Q: What does DFT-PBEsol give for NiSi2P3 [Imm2]?
A: The fully quasi-harmonic average linear thermal expansivity at room temperature using the PBEsol functional is 3.2 ppm/K and the proportion of the expansion from γ > 0 modes offset by γ < 0 modes at room temperature in PBEsol is 42 %.

Q: What does r2SCAN+rVV10 give for Rb2BaHg2F4 [Cmmm]?
A: The formation enthalpy is -2.5 eV atom⁻¹.

Task: estimate the DFT-r2SCAN result for NaAlTe2 [I-42d].
Answer: calculated density 3.74 g cm⁻³ and atomisation energy per atom 3.14 eV atom⁻¹

Q: What does DFT-r2SCAN give for BaMg3Hg2 [P6/mmm]?
A: The ρ(300 K) is 23 μΩ·cm.

Q: What does DFT-r2SCAN give for LiZrAlSi2 [P3m1]?
A: The atomic volume is 18 Å³ per atom.

Q: What does a learned potential, harmonic, on a structure that the potential relaxed and DFT didn't give for Ba3HfTi2O9 [P-3m1]?
A: The lowest Γ-point optical phonon frequency from a machine-learned potential (negative if imaginary) is -134 cm^-1, the highest zone-centre mode wavenumber from an ML force field neglecting LO/TO splitting is 804 cm^-1, the MLIP-predicted frequency of the softest cell-doubling mode (negative for an unstable mode) is -92 cm^-1, the MLIP minimum phonon frequency ω_min (negative if imaginary, otherwise 0) is -134 cm^-1 and the upper limit of the phonon spectrum predicted by an ML potential is 806 cm^-1.

Task: estimate the r2SCAN+rVV10, from the Fermi surface result for La2CuTe4 [P21/m].
Answer: average plasma frequency ωp 3.07 eV

Q: What does r2SCAN+rVV10 give for HfS2 [Fd-3m]?
A: The formation enthalpy is -1.8 eV atom⁻¹.

Q: What does DFT-r2SCAN give for TiMnFeCo [F-43m]?
A: The formation enthalpy is -0.2 eV atom⁻¹.

In the lab, Na2Ti3O7 (P21/m) shows a formation enthalpy of -3482 kJ/mol (298 K, Kubaschewski's thermochemical tables).
Q: What does r2SCAN+rVV10 give for Na2Ti3O7 (sodium trititanate) [P2_1/m]?
A: The formation enthalpy is -3.1 eV atom⁻¹.

Task: estimate the r2SCAN+D4 result for LiICl4 (lithium tetrachloroiodate) [P-1].
Answer: theoretical energy gap 2.4 eV

Task: estimate the r2SCAN+rVV10 result for NaCa4TlN2 [P-6m2].
Answer: magnetic moment 0.0 μB per atom

Task: estimate the r2SCAN+D4 result for ZnZrS2Cl2 [P-3m1].
Answer: calculated density 3.60 g cm⁻³ and energy relative to the most stable decomposition products 93 meV per atom

Q: What does r2SCAN, for the best-conducting or the mean polarisation give for TaSe2 (tantalum diselenide) [Fd-3m]?
A: The energy ħω_pl of the lowest plasma resonance (highest-conductivity or mean polarisation) is 21.02 eV.

Task: estimate the DFT-r2SCAN result for La2LuYSb2 [P-4m2] (remark: the magnetic order is undecided).
Answer: maximum on-site magnetic moment 0.14 Bohr magnetons, net magnetization 0.02 T, magnitude of the spin polarization at the Fermi level 48 % and FM stabilisation energy against the most favourable competing order 4 meV per magnetic atom

Q: What does DFT-r2SCAN give for Li6BeSi2 [P3m1]?
A: The magnetic moment is 0.0 μB per atom.